Computed values

According to DFT (PBEsol), the (001) surface of Pb2SSe (space group P4/nmm) (12.3 Å film) has a computed direct band gap of 0.804 eV. Experiment gives bulk PbS0.5Se0.5 (alloy, Fm-3m) a band gap of 0.33 eV (300 K).

According to r²SCAN+D4, the Si_As defect (6-fold site) in monoclinic As2SSe2 (space group C2/m) (1 out of 12) has a substitution energy E_sub of -0.4 eV.

According to HSE06 hybrid DFT, Pb substituting for Ag in Cs2AgNbS4 (space group P-1) (1 in 4) (remark: doubtful: the result may have an error that comes from the set-up or the analysis) has a ⟨d⟩ from the doped site to its 4 NNs of 2.999 angstrom.

At the DFT-LDA level, monoclinic Sn2Ge3Se4Te (space group Cm) (remark: doubtful: it includes the strain energy of another functional's geometry) shows a formation energy per atom of -0.3 eV/atom.

According to r2SCAN meta-GGA, hexagonal SrAs (space group P-6m2) has a volume per atom of 31 Å³/atom.

According to optB88-vdW, tetragonal AuPd19Mg8P8 (space group I4/mmm) has an electronic DOS in a window of about ±0.4 eV centered on the Fermi energy of 0.235 states/eV per atom.

At the DFT (PBEsol) level, Cd substituting for In in YTl2InBr6 (space group R3) (1 in 4) (remark: doubtful: the moment doesn't fit the electron count, so bands are partly filled on this k-mesh) shows a total spin moment per cell of 0.750 μB and a largest on-site spin moment of 0.315 μB.

At the HSE06 hybrid DFT level, monoclinic Zn7S4Se3 (space group Cm) shows a unit-cell parameter a of 17.08 angstrom, a b of 3.920 angstrom and a c of 9.595 angstrom.

At the PET-OMAD-S (machine-learned potential) level, the tetragonal W4VTa3(110) surface (space group P4/mmm) (thickness t = 6.7 Å) shows a surface energy γ of 3.1 J m-2.

At the HSE06 hybrid DFT level, the P_C defect (next to 3 Ta and 3 V) in rhombohedral VNbTaC2 (space group R3m) (1 out of 14) shows an electronic DOS in a window of about ±0.4 eV centered on the Fermi energy of 0.308 states/eV per atom.

At the r2SCAN meta-GGA level, CaAuCu4 (space group F-43m) shows an electronic DOS in a window of about ±0.4 eV centered on the Fermi energy of 0.396 states/eV per atom.

At the mBEEF level, the tetragonal GaIn4NAs4(100) surface (space group I-4) (thickness t = 18.2 Å) (remark: doubtful: it includes the strain energy of another functional's geometry) shows a surface energy γ of 0.9 J m-2.

At the BEEF-vdW level, the neutral V_I defect (next to 1 Mn and 2 Pb) in monoclinic Mn2PbI6 (space group C2/m) (simulation box of 36 atoms) shows a total spin moment per cell of 39 μB and a largest on-site spin moment of 4.401 μB.

According to r2SCAN meta-GGA, the neutral V_Se defect (site 3 of 5) in monoclinic Cd4Mg2SSe5 (space group Pm) (relative to the pure elements, supercell of 48 atoms) has a formation energy of 3.2 eV.

At the WC level, the trigonal Al2CuRu3(11-20) surface (space group P-3m1) (thickness t = 6.3 Å) shows a workfunction of 4.7 eV.

At the HISS+SOC level, a sheet of HfZr2S3Se3 (space group R3) (3 layers) shows a computed band gap of 1.5 eV.

According to PBEsol+DMFT, tetragonal FeLaCN (space group P4/nmm) has a max. long-lived d moment (PM state) of 0.260 μB, an instantaneous d-shell moment (maximum over sites) of 1.760 μB and a ratio of the quasiparticle effective mass to the band mass of 1.417.

According to HSE06 hybrid DFT, ZnS (space group P3m1) has a computed largest energy gap near the Fermi level of 3.345 eV and a computed ε(lowest unoccupied) − ε(highest occupied) of 3.345 eV. In experiments on ZnS (cubic, F-43m), the band gap is 3.8 eV (single crystal).

According to DFT-LDA, tetragonal Nb3Si2 (space group P4/mbm) has an electronic DOS in a window of about ±0.4 eV centered on the Fermi energy of 0.607 states/eV per atom.

According to PBEsol+DMFT, tetragonal nickel gallate (NiGa2O4) (space group I41/amd) has a max. long-lived d moment (PM state) of 1.939 μB and an instantaneous d-shell moment (maximum over sites) of 1.958 μB.

According to DD-r²SCANH, Ga substituting for Fe in Ba3FeO4 (space group R-3c) (1 in 4) has a computed largest energy gap near the Fermi level of 2.181 eV, a computed ε(lowest unoccupied) − ε(highest occupied) of 0.779 eV and a largest on-site spin moment of 3.381 μB.

At the PET-OMat-S (machine-learned potential) level, the neutral V_Cl defect (6-fold site) in tetragonal CdCs3Cl5 (space group I4/mcm) (relative to the pure elements, supercell of 36 atoms) shows a formation energy of 3.3 eV.

At the DFT (PBEsol) level, the tetragonal ordered Sr0.5Ca0.5Si2(100) surface (space group I-4m2) (thickness t = 4.3 Å) shows a surface energy γ of 1.0 J m-2.

At the HSE06 hybrid DFT level, monoclinic ZrLi2Na2SO3 (space group Cm) (remark: doubtful: the cell and its end members may not have kept one structure) shows an energy of mixing ΔE_mix (reference states: Na2Li2ZrO4 and Na2Li2ZrS4, both in space group C2/m) of 30.72 meV/atom.

According to DFT (PBEsol), the neutral V_Au defect in monoclinic Au4Sc (space group C2/m) (simulation box of 30 atoms) (remark: doubtful: the average over energy may be far from the value at the Fermi level itself, and can even change the other way) has an electronic DOS in a window of about ±0.4 eV centered on the Fermi energy of 0.316 states/eV per atom.

According to HSE06 hybrid DFT, the neutral Rh_Zr defect in cubic NiRhZrMg (space group F-43m) (simulation box of 32 atoms) has an electronic DOS in a window of about ±0.4 eV centered on the Fermi energy of 0.489 states/eV per atom.

According to HSE06 hybrid DFT, the trigonal Ca2BaP2(10-11) surface (space group P-3m1) (thickness t = 3.6 Å) has a surface energy γ of 0.5 J m-2.

According to r2SCAN meta-GGA, the monoclinic CdCu2SiSSe3(010) surface (space group Cm) (thickness t = 11.9 Å) has a surface energy γ of 0.5 J m-2.

At the HISS level, the orthorhombic BiSc2SbO8(010) surface (space group Cmmm) (thickness t = 10.4 Å) (remark: doubtful: it includes the strain energy of another functional's geometry) shows a surface energy γ of 0.8 J m-2.

At the DFT (PBEsol) level, the tetragonal HgRb2GeSe4(100) surface (space group I-4) (thickness t = 7.7 Å) shows a surface energy γ of 0.2 J m-2.

According to HSE06 hybrid DFT, the (0001) surface of ScPd2In2 (space group P-3m1) (5.5 Å film) has a computed band gap of 0.0 eV.

According to r2SCAN meta-GGA, the (10-11) surface of V7Co6 (space group R-3m) (11.9 Å film) has an electronic DOS in a window of about ±0.2 eV centered on the Fermi energy of 1.328 states/eV per atom.